{"formula": "niobium molybdenum nitride (NbMoN2)", "sg": "P-3m1", "case": "under biaxial strain of +3% in the (11-20) plane, other dimensions fixed", "xc": "DFT (PBEsol)", "DOS near EF (about ±0.2 eV) [states/eV per atom]": 0.435, "strain-induced change in total energy [meV per atom]": 46.86, "direction-averaged in-plane stress σip (positive for tension) [GPa]": 23.11}
{"formula": "germanium-II", "xc": "DFT-LDA", "DOS near EF (about ±0.2 eV) [states/eV per atom]": 0.382, "Fermi velocity averaged over the Fermi surface [10⁵ m/s]": 13.68}
{"formula": "lead mercury telluride (PbHgTe2)", "sg": "R-3m", "xc": "PBE+SOC", "DOS near EF (about ±0.2 eV) [states/eV per atom]": 0.361, "Fermi velocity averaged over the Fermi surface [10⁵ m/s]": 6.612}
{"formula": "hafnium zirconium tin sulfide (HfZrSnS6)", "sg": "P3m1", "case": "under an applied pressure of 8 GPa", "xc": "r2SCAN meta-GGA", "DOS near EF (about ±0.2 eV) [states/eV per atom]": 0.437}
{"formula": "beta-cobalt", "xc": "DFT (PBEsol)", "DOS near EF (about ±0.2 eV) [states/eV per atom]": 1.142, "Fermi velocity averaged over the Fermi surface [10⁵ m/s]": 3.741, "degree of spin polarisation around EF [%]": -73.83, "Hill shear modulus [GPa]": 113.7, "Young's modulus (Voigt–Reuss–Hill average) [GPa]": 294.1, "elastic modulus C44 [GPa]": 162.4, "experiment": "Young's modulus = 199.7 GPa (β (fcc), 298 K), C44 = 92 GPa (298 K); Co (ε, hexagonal, P63/mmc): shear modulus = 76 GPa"}
{"formula": "gold (Au)", "xc": "r2SCAN+rVV10", "DOS near EF (about ±0.2 eV) [states/eV per atom]": 0.268, "Fermi velocity averaged over the Fermi surface [10⁵ m/s]": 14.26, "Hill shear modulus [GPa]": 21.73, "Young's modulus (Voigt–Reuss–Hill average) [GPa]": 62.45, "elastic modulus C11 [GPa]": 181.6, "elastic modulus C12 [GPa]": 156.5, "experiment": "shear modulus = 28 GPa (hard), Young's modulus = 80 GPa (fcc, 298 K), C11 = 192.3 GPa (fcc, 298 K), C12 = 157 GPa (fcc)"}
{"formula": "alpha-molybdenum diboride", "sg": "P6/mmm", "case": "biaxially strained by -2% in the (0001) plane", "xc": "BLYP", "DOS near EF (about ±0.2 eV) [states/eV per atom]": 0.565, "Fermi velocity averaged over the Fermi surface [10⁵ m/s]": 5.762, "strain-induced change in total energy [meV per atom]": 13.33, "direction-averaged in-plane stress σip (positive for tension) [GPa]": -11.63}
{"formula": "chromium niobium sulfide (CrNbS4)", "sg": "P-6m2", "case": "biaxially strained by +0.5% in the (0001) plane", "xc": "rev-vdW-DF2", "remark": "doubtful", "DOS near EF (about ±0.2 eV) [states/eV per atom]": 0.494, "strain-induced change in total energy [meV per atom]": 0.693, "direction-averaged in-plane stress σip (positive for tension) [GPa]": 1.180}
{"formula": "Si5C3Ge2", "sg": "I-4m2", "case": "biaxially strained by +1.5% in the (001) plane", "xc": "DFT-LDA", "DOS near EF (about ±0.2 eV) [states/eV per atom]": 0.156}
{"formula": "Sc2MnS4Cl2", "sg": "I4/mmm", "case": "shear strain of +0.75% between the [110] and [001] directions", "xc": "PW91", "DOS near EF (about ±0.2 eV) [states/eV per atom]": 0.547, "maximum atom-resolved spin moment [μB]": 3.259}
{"formula": "tantalum molybdenum nitride (TaMo3N4)", "sg": "P2/m", "case": "ε_[001] = +2.25%, uniaxial", "xc": "r2SCAN meta-GGA", "DOS near EF (about ±0.2 eV) [states/eV per atom]": 0.486, "strain-induced change in total energy [meV per atom]": 10.74, "axial stress under uniaxial loading (tensile positive) [GPa]": 14.83}
{"formula": "cubic hafnium dihydride", "xc": "DFT (PBEsol)", "DOS near EF (about ±0.2 eV) [states/eV per atom]": 0.403, "Fermi velocity averaged over the Fermi surface [10⁵ m/s]": 2.859}
{"formula": "indium sodium sulfide (InNaS)", "sg": "P4/mmm", "xc": "DFT (PBE)", "DOS near EF (about ±0.2 eV) [states/eV per atom]": 0.329, "Fermi velocity averaged over the Fermi surface [10⁵ m/s]": 6.023, "Hill shear modulus [GPa]": 13.40, "Young's modulus (Voigt–Reuss–Hill average) [GPa]": 33.45, "elastic modulus C11 [GPa]": 36.96, "elastic modulus C12 [GPa]": 19.12}
{"formula": "AlGaNAs", "sg": "R3m", "xc": "DFT (PBE)", "DOS near EF (about ±0.2 eV) [states/eV per atom]": 0.284, "Fermi velocity averaged over the Fermi surface [10⁵ m/s]": 6.661}
{"formula": "ordered W0.5Mo0.5O3", "sg": "P4/mmm", "case": "under an applied pressure of 6 GPa", "xc": "DFT-LDA", "DOS near EF (about ±0.2 eV) [states/eV per atom]": 0.073}
{"formula": "palladium nickel germanide (PdNi3Ge4)", "sg": "Pm", "xc": "DFT (PBE)", "DOS near EF (about ±0.2 eV) [states/eV per atom]": 0.344}
{"formula": "zirconium tantalum germanide (ZrTaGe2)", "sg": "Pmm2", "case": "under an applied pressure of 5 GPa", "xc": "MS2", "DOS near EF (about ±0.2 eV) [states/eV per atom]": 0.439}
{"formula": "YAg3C", "sg": "Pm-3m", "xc": "revPBE+SOC", "DOS near EF (about ±0.2 eV) [states/eV per atom]": 0.737}
{"formula": "Ni-Fe compound NiFe", "sg": "I41/amd", "xc": "LAK", "DOS near EF (about ±0.2 eV) [states/eV per atom]": 0.673, "Fermi velocity averaged over the Fermi surface [10⁵ m/s]": 3.646, "degree of spin polarisation around EF [%]": -62.42, "maximum atom-resolved spin moment [μB]": 3.085, "experiment": "Fe0.5Ni0.5 (alloy, Fm-3m): ordered moment = 2.6 μB (for Fe, neutron diffraction and magnetometry)"}
{"formula": "PtCu3", "sg": "C2/m", "case": "-0.75% biaxial strain in the (100) plane", "xc": "DFT (PBEsol)", "DOS near EF (about ±0.2 eV) [states/eV per atom]": 0.371, "Fermi velocity averaged over the Fermi surface [10⁵ m/s]": 6.555, "strain-induced change in total energy [meV per atom]": 1.721, "direction-averaged in-plane stress σip (positive for tension) [GPa]": -2.723}
{"formula": "vanadium nitride (V4N)", "sg": "Pm-3m", "xc": "BLYP", "DOS near EF (about ±0.2 eV) [states/eV per atom]": 1.396}
{"formula": "YAl2Si2", "sg": "P-3m1", "xc": "DFT (PBE)", "DOS near EF (about ±0.2 eV) [states/eV per atom]": 0.324}
{"formula": "delta-niobium mononitride", "xc": "rSCAN", "DOS near EF (about ±0.2 eV) [states/eV per atom]": 0.470}
{"formula": "hafnium disilicide (HfSi2)", "sg": "Fddd", "case": "constrained to the TiSi2 lattice", "xc": "LAK", "DOS near EF (about ±0.2 eV) [states/eV per atom]": 0.250}